1. Au3Ag4 (space group C2/m), (001) surface, 12.5 Å film: HISS (remark: doubtful: it includes the strain energy of another functional's geometry) surface energy 0.82 J/m²
2. In2Al3P2As3 (space group C2), (100) surface, 9.1 Å film: hybrid DFT (HSE06) calculated band gap 1.66 eV
3. tetragonal MnIr8 (space group I4/mmm, no. 139), N_i^{×}, 27-atom cell, Mn-rich: mBEEF (remark: doubtful: it includes the strain energy of another functional's geometry) defect formation energy 2.90 eV
4. tetragonal YNbAsO (space group P4/nmm, no. 129), (100) surface plane, 3.9 Å film: HISS work function 4.41 eV
5. orthorhombic Sr3PtAl2InSn2 (space group Amm2, no. 38): DFT (PBEsol) density of states within about 0.4 eV of the Fermi level 0.445 states/eV per atom, energy of mixing from Sr3PtIn3Sn2 and Sr3PtAl3Sn2 in the P-62m structure 0.028 meV/atom
6. Pd3CuZn (space group Cmcm), (001) surface, 8.1 Å film: DFT (PBEsol) work function 5.00 eV
7. Mg2NbIr (space group F-43m), (110) surface, 4.5 Å film: PET-OMat-S (machine-learned potential) surface energy 1.36 J/m²
8. monoclinic Cu2GeTe3 (space group Cm, no. 8), Re_Ge, 1 in 5: DFT (PBEsol) density of states within about 0.4 eV of the Fermi level 0.266 states/eV per atom
9. tetragonal InAlBi2 (space group I-42d, no. 122), (110) surface plane, 9.3 Å film: rev-vdW-DF2 (remark: doubtful: it includes the strain energy of another functional's geometry) surface energy 0.42 J/m²
10. tetragonal ZrTi2V (space group P4/mmm, no. 123): N12 density of states within about 0.4 eV of the Fermi level 1.634 states/eV per atom
11. monoclinic Al3GaGe4Se4 (space group Pm, no. 6): PBEsol+D3(BJ) (remark: doubtful: it includes the strain energy of another functional's geometry) energy of mixing from GaGeSe and AlGeSe in the R-3m structure -1.751 meV/atom
12. monoclinic In2S3 (space group Cm, no. 8), ultrathin sheet, 3 layers: HSE06+D3 calculated band gap 1.99 eV [experiment: bulk In2S3 (I41/amd): band gap 2.12 eV (powder, optical characterisation)]
13. fluorite-type PtSn2, (311) surface plane, 3.9 Å film: hybrid DFT (HSE06) work function 4.26 eV
14. rhombohedral SnS2 (space group R-3m, no. 166), Cr_Sn (site 1 of 2), 1 in 12: rVV10 net spin moment of the cell 2.002 μB, largest spin moment on one atom 2.607 μB
15. Y2Ir6Al3B (space group P-6m2): DFT (r2SCAN) energy of formation -0.81 eV per atom
16. orthorhombic Cu2ZnSiS3Se (space group Ama2, no. 40): DFT (PBEsol) density 4.458 g/cm³, mean distance to the nearest neighbour 2.229 Å, lattice constant a 7.434 Å, lattice constant b 7.498 Å, lattice constant c 10.58 Å, mean distance from Se to its 4 nearest neighbours 2.366 Å
17. rock salt AgCl (space group Fm-3m, no. 225): PBE0@PBE calculated band gap 3.12 eV [experiment: band gap 3.2 eV (rock-salt, 300 K, indirect)]
18. ScSe2 (space group P-1): DFT (LDA) (remark: doubtful) mean electron mass 0.49 electron masses
19. tetragonal SrPtGe3 (space group I4mm, no. 107), (100) surface plane, 4.5 Å film: DFT (r2SCAN) mean distance to the nearest neighbour 2.657 Å, distance between the film's outermost nuclei 3.040 Å, shortest distance between two atoms 2.468 Å
20. orthorhombic Zr4TiZn (space group Cmmm, no. 65), Ti_Zn^{×}, 36-atom cell, from the pure elements: SevenNet-l3i5 (machine-learned potential) defect formation energy 0.48 eV
21. monoclinic TlSbF6 (space group C2/m, no. 12), (100) surface plane, 3.8 Å film: hybrid DFT (HSE06) ionization potential 9.52 eV
22. ZrCuSiP (space group P4/nmm), (100) surface, 5.3 Å film: DFT (LDA) work function 4.70 eV
23. C15 NbCr2 (space group Fd-3m), Sb substituting for Cr, 1 in 16: DFT (PBEsol) substitution energy -0.04 eV
24. monoclinic CaLaGaS4 (space group P21/m, no. 11): DFT (r2SCAN) energy of formation -1.85 eV per atom